Calculated properties

SrZrO3 in Pnma was studied in PBEsol, where its calculated energy band gap equals 3.73 eV.
Within PBE0@PBE, trigonal beryllium zinc oxide BeZnO₂ in P3m1 ((0001) plane strained biaxially by -1.5%) is found to have a calculated energy band gap of 4.61 eV.
tetragonal lanthanum scandium aluminum oxide La₂ScAlO₆ in P4/mmm (pressure: 2 GPa) was studied in PBE, where its unit-cell edge length a equals 5.521 Å, its lattice parameter c equals 3.974 Å, its density ρ equals 6.112 g/cm3, its average nearest-neighbor distance ⟨d_NN⟩ equals 2.079 Å, its minimum first-shell distance around La equals 2.760 Å and its maximum first-shell bond length around lanthanum equals 2.787 Å.
tetragonal bismuth oxyselenide in I4/mmm ((110) plane strained biaxially by +1.2%) was studied in GLLB-SC, where its calculated smallest direct gap equals 2.443 eV.
Within SCAN, MgO in Fm-3m (-1.2% biaxial strain in the (001) plane) is found to have a volume per atom of 9.1 Å³/atom. When unstrained MgO (Fm-3m) is measured, the volume is 9.33 Å³/atom (diffraction).
tetragonal Ca1 S1 Sb1 Y1 in P4/mmm was studied in PBEsol, where its elastic stiffness coefficient c33 equals 140.6 GPa and its elastic stiffness coefficient c44 equals 29.57 GPa.
rhombohedral vanadium sulfide V₃S₂ in R32 was studied in PET-OMat-S (machine-learned potential) (remark: without LO-TO splitting), where its top zone-centre optical mode equals 412 cm-1.
orthorhombic zirconium titanium niobium nitride Zr₂Ti₂NbN₅ in Immm was studied in PBE, where its calculated energy band gap equals 0.00 eV.